With r2SCAN, we obtain for C4H4N8 [P2_1/c, monoclinic] a bulk modulus of 12 GPa.

Calculations on NbLaNaKO5 [P4/nmm, tetragonal] with r2SCAN yield a bulk modulus of 79 GPa.

With r2SCAN, we obtain for L12 Pt3Fe a bulk modulus of 250 GPa.

Calculations on TlAsO2 [Pbcm, orthorhombic] with r2SCAN yield a bulk modulus of 19 GPa.

Calculations on wurtzite AlN [P63mc] with r2SCAN yield a bulk modulus of 210 GPa. Experiment gives it a bulk modulus of 202 GPa (wurtzite).

Calculations on lithium calcium phosphate [P6_1, hexagonal] with r2SCAN yield a bulk modulus of 78 GPa.

With r2SCAN+U+rVV10, we obtain for Mn4SiO7TeCl2 [P2_1/m, monoclinic] a bulk modulus of 68 GPa.

With r2SCAN, we obtain for NaCuTiS3 [Pnma] a bulk modulus of 47 GPa.

Calculations on AgIrHf4 [P4/mmm, tetragonal] with r2SCAN yield a bulk modulus of 142 GPa.

Calculations on Pt6MnMo [P4/mmm, tetragonal] with r2SCAN yield a bulk modulus of 251 GPa.

Calculations on Sn2Li6O7 [P-1, triclinic] with r2SCAN yield a bulk modulus of 94 GPa.

Calculations on CoZnF6 [R-3, rhombohedral] with r2SCAN yield a bulk modulus of 30 GPa.

Calculations on Au7Pd3 [C2/m, monoclinic] with r2SCAN yield a bulk modulus of 163 GPa.

Calculations on CaNaAsO4 [Pnma, orthorhombic] with r2SCAN yield a bulk modulus of 69 GPa.

With r2SCAN+rVV10, we obtain for chalcopyrite cadmium germanium arsenide [I-42d, tetragonal] a bulk modulus of 64 GPa. When it is measured, the bulk modulus is 69.9 GPa (from the measured elastic constants of Hailing et al. 1982).

Calculations on OsSbS [P2_1/c, monoclinic] with r2SCAN+rVV10 yield a bulk modulus of 165 GPa.

Calculations on Cr3Si-type OsMo3 with r2SCAN yield a bulk modulus of 305 GPa.

With r2SCAN, we obtain for CsCl-type GaRu a bulk modulus of 227 GPa.

With r2SCAN, we obtain for GaOs2Nd2 [Immm, orthorhombic] a bulk modulus of 111 GPa.

With r2SCAN, we obtain for Cs2BeO2 [P21/c] a bulk modulus of 19 GPa.

With r2SCAN+U, we obtain for Sr2Fe2O5 [Fmmm] a bulk modulus of 122 GPa.

Calculations on Cd2MgS3 [Cmc2_1, orthorhombic] with r2SCAN yield a bulk modulus of 60 GPa.

With r2SCAN, we obtain for Al9Ca5 [R-3m, rhombohedral] a bulk modulus of 53 GPa.

Calculations on Zr9O2N4 [P-3c1, trigonal] with r2SCAN yield a bulk modulus of 199 GPa.

Calculations on VZrF6 [Fm-3m, cubic] with r2SCAN+U yield a bulk modulus of 82 GPa.

Calculations on Ca4As2S [I-42d, tetragonal] with r2SCAN yield a bulk modulus of 47 GPa.

With r2SCAN+U, we obtain for VMg2O3 [Immm, orthorhombic] a bulk modulus of 173 GPa.

With r2SCAN, we obtain for Co24Fe5 [I-43m, cubic] a bulk modulus of 210 GPa.

Calculations on LaRh3PtB [P6/mmm] with r2SCAN yield a bulk modulus of 188 GPa.

With r2SCAN, we obtain for BaSr2Br6 [P-31m] a bulk modulus of 20 GPa.

Calculations on tetracalcium phosphate [P2_1, monoclinic] with r2SCAN yield a bulk modulus of 85 GPa.

With r2SCAN+D4, we obtain for C7H7N2SBr [C2/c, monoclinic] a bulk modulus of 10 GPa.